Calculated properties

1. rutile HfO2 (P42/mnm), (100) surface, 12.1 Å film: HSE06@PBE electron affinity 3.17 eV [expt.: HfO2 (phase not stated): electron affinity = 2.5 eV]
2. alpha-MgCl$_2$, 2D form, thickness of 2 layers: DFT (r2SCAN) electron affinity 1.79 eV
3. B1 TiC, (001) surface plane, 10.7 Å thick layer: revPBE work function 4.43 eV [expt.: work function = 3.8 eV ((001) face, experiment quoted from Oshima et al.)]
4. Ga5AlN6 (P31m), C substituting for N (site 3 of 3), 5.56% C: DFT (r2SCAN) lattice constant a 5.501 Å, lattice constant c 5.194 Å, mean distance from the doped site to its 4 nearest neighbours 1.958 Å, change in volume per atom 0.762 %